DFT results

formula & space group & case & theory & remark & max. atomic spin moment m$_{s}$ [μB] & lab value \\
\hline
Y3Fe6NiB2 & P63/mmc & - & DFT (PBE) & - & 1.820 & - \\
1T-VCl2 & P-3m1 & - & HSEsol & not the ground state & 2.678 & - \\
NbTi$_{2}$VO$_{8}$ & Cm, #8 & - & DFT (PBEsol) & - & 1.519 & - \\
CaMn2SbBi & P3m1 & +1.6% uniaxial strain along [11-20], other dimensions held & DFT (PBEsol) & - & 3.825 & - \\
EuAgBi & P6$_{3}$/mmc, #194 & - & DFT (PBEsol) & - & 6.599 & - \\
Cr$_{2}$OSI$_{2}$ & Pmm2, #25 & external pressure of 3 GPa & rev-vdW-DF2 & - & 2.933 & - \\
olivine-type LiCoAsO₄ & - & - & PBE+U & - & 2.720 & - \\
LaCeLi$_{2}$Sn$_{2}$ & P$\bar{6}$m2, #187 & constrained to the LaCeCu$_{2}$Sn$_{2}$ lattice & r2SCAN meta-GGA & - & 0.868 & - \\
CrBr2 & C2/m & at 3 GPa & DFT-LDA & not the ground state; doubtful: it relaxed to a cell whose proportions differ from the given one's by over 8% & 3.998 & - \\
VPtSSe3 & P3m1 & - & HSE06 hybrid DFT & - & 1.307 & - \\
CoCu$_{3}$Al$_{5}$ & P2/m, #10 & external pressure of 2 GPa & DFT (PBE) & doubtful & 0.537 & - \\
AuInCr$_{4}$S$_{8}$ & F$\bar{4}$3m, #216 & ferromagnetic & HSE06 hybrid DFT & - & 2.799 & - \\
TiNbO4 & I41md & - & DFT (PBE) & - & 0.333 & - \\
A-type Eu2O3 & P-3m1 & - & r2SCAN meta-GGA & - & 5.902 & - \\
In2MnSnTe4 & I-42m & - & DFT (PBE) & - & 3.947 & - \\
LaCrSi$_{2}$O$_{7}$ & Cmme, #67 & - & PBE+U & - & 2.890 & - \\
WVSeTe3 & P3m1 & on the lattice of WMoSeTe3 & rSCAN & - & 1.188 & - \\
MgFeB$_{3}$O$_{7}$ & Cmme, #67 & - & r2SCAN meta-GGA & - & 4.150 & - \\
NaCoGe2O6 & C222 & - & PBE+U & - & 3.030 & - \\
layered Li2MnO3 & C2/m & -1.6% uniaxial strain along [010] & PBE+U & - & 2.911 & Li2MnO3 (C2/m): ordered moment 2.29 μB (for Mn, roughly, at 10 K, by neutron diffraction, on a single crystal) \\
Ni$_{2}$SiO$_{5}$ & Cmc2$_{1}$, #36 & - & r2SCAN meta-GGA & - & 1.110 & - \\
CoVO3F2 & Cmcm & - & PBE+U & - & 3.170 & - \\
Li2MnOF4 & Cmc21 & - & PBE+U & - & 3.020 & - \\
MgCoO2 & P3m1 & - & DFT (PBE) & not the ground state & 2.525 & - \\
Ba$_{2}$Mn$_{3}$O$_{5}$ & C2/m, #12 & - & r2SCAN meta-GGA & - & 4.390 & - \\
Ni$_{2}$Ga$_{4}$O$_{9}$ & Pbam, #55 & - & r2SCAN meta-GGA & - & 1.350 & - \\
Y3TiO6 & P-62m & - & HSE06 hybrid DFT & - & 0.757 & - \\
Ag$_{2}$Ti$_{7}$Mn$_{2}$O$_{19}$ & C2/m, #12 & - & r2SCAN meta-GGA & - & 3.050 & - \\
Ti3TaO8 & P2/m & - & r2SCAN meta-GGA & - & 0.281 & - \\
Nb$_{2}$Mo$_{3}$Co$_{2}$Si & Ibam, #72 & - & DFT (PBE) & - & 0.000 & - \\
Co3Al2VO8 & R-3m & - & PBE+U & - & 2.710 & - \\
HfZr$_{2}$MoO$_{8}$ & Pmm2, #25 & - & revPBE & - & 1.689 & - \\